At the DD-r2SCANH with spin-orbit coupling level, mullite-type Bi$_{2}$Ga$_{4}$O$_{9}$ shows a theoretical bandgap energy of 4.95 eV. In experiments on Bi2Ga4O9 (Pbam), the band gap is 2.75 eV (powder).
At the r²SCAN level, ZrSi$_{2}$ (P6$_{4}$22) shows a theoretical bandgap energy of 0.00 eV. In experiments on ZrSi2 (phase not stated), the band gap is 0 eV (metallic, no gap).
At the HSE level, KGaTe$_{2}$ (I-42d) shows a theoretical bandgap energy of 2.13 eV.
According to HSE, MgIn$_{2}$Se$_{4}$ (R-3m) has a theoretical bandgap energy of 1.29 eV.
According to HSE, Ga11Si36C36SbN12 (Cm) has a theoretical bandgap energy of 1.33 eV.
According to HSE, MgHgSn2As4 (I-4) has a theoretical bandgap energy of 0.46 eV.
At the r²SCAN level, In$_{31}$TaS$_{32}$ (Cm) shows a theoretical bandgap energy of 0.48 eV.
According to DD-r2SCANH with spin-orbit coupling, tetragonal Ag2MgSiTe4 (I-42m, tetragonal) has a theoretical bandgap energy of 1.43 eV.
According to r2SCANh, Bi$_{2}$Mg$_{4}$O$_{9}$ (P-3c1) has a theoretical bandgap energy of 2.80 eV.
According to r²SCAN, Ba$_{5}$In$_{4}$Te$_{4}$S$_{7}$ (Imm2) has a theoretical bandgap energy of 1.67 eV. As measured, Ba5In4Te4S7 (Imm2) has a band gap of 2.13 eV (optical absorption edge).
At the HSEsol level, Bi$_{8}$Al$_{16}$PoSe$_{31}$ (P1) shows a theoretical bandgap energy of 2.79 eV.
At the evGW0 level, Mg$_{4}$TiN$_{4}$ (Cmcm) shows a theoretical bandgap energy of 3.62 eV.